Calculated properties

| Crystal | Space group | Case | lab value | Theory | Result |
|---|---|---|---|---|---|
| AuPdPtNi | No. 8 | - | - | PBE | heat of formation 0.06 eV/atom |
| Pb3HgSeTe3 | Amm2 | - | - | PBE | electron band mass 0.21 m_e |
| HgCdSe2 | No. 156 | (11-20) surface plane, 8.7 Å thick layer | - | PBEsol | average nearest-neighbor distance 2.592 angstrom; slab thickness between the outermost nuclei 6.890 angstrom; minimum nearest-neighbour distance 2.565 angstrom |
| cubic Li3Sb | - | (110) surface plane, 11.5 Å thick layer | - | MACE-MPA-0 (machine-learned potential) | E_surf 0.57 J/m² |
| PtSnS4 | No. 74 | neutral S-on-Pt antisite defect, vs. pure elements, 24 atoms/cell | - | PBEsol | E_f 2.62 eV |
| orthorhombic tridymite (SiO2) | C2221 | - | a = 5.034, b = 8.755, c = 8.212 Å (diffraction, on the paper's own axes) | PBEsol | lattice constant a 4.982 angstrom; b lattice parameter 8.839 angstrom; cell parameter along the c axis 8.313 angstrom |
| YNaS2 | No. 166 | (11-20) surface plane, 7.9 Å thick layer | - | r²SCAN | E_surf 0.92 J/m² |
| Ta2NbAl9 | C2/m | (100) surface, 20.4 Å film | - | LDA | work function Φ 4.52 eV |
| trigonal BaSi2 | P-3m1 | (11-20) surface, 8.2 Å film | - | PBEsol | E_surf 0.64 J/m² |
| In2CS | No. 156 | (11-20) surface plane, 3.8 Å thick layer | - | HSE03 | EA 3.78 eV |
| Nb2As3P | No. 8 | (010) surface plane, 5.0 Å thick layer | - | r²SCAN+D3(BJ) | theoretical band-gap energy 0.00 eV |
| CdI2-type HfSe2 | - | sheet, 4-layer stack | - | r²SCAN+rVV10 | IP 5.78 eV |
| Pt2Mo-type VNi2 | Immm | - | - | LDA | heat of formation -0.28 eV/atom |
| Al5Co2 | No. 12 | Co-site Fe, doped with 12.5% iron | - | PBE | lattice constant a 8.484 angstrom; b lattice parameter 3.611 angstrom; cell parameter along the c axis 6.147 angstrom; average distance from the dopant site to its 12 nearest neighbors 2.661 angstrom; change in average atomic volume -0.001 % |
| HgCd4MgS6 | No. 8 | - | - | PBE0@PBE | theoretical band-gap energy 2.72 eV |
| GaIn2Te2Se | No. 156 | neutral Se vacancy, 24-atom host supercell | - | LDA | density of states N(E) averaged over approximately EF ± 0.4 eV 0.360 states/eV per atom |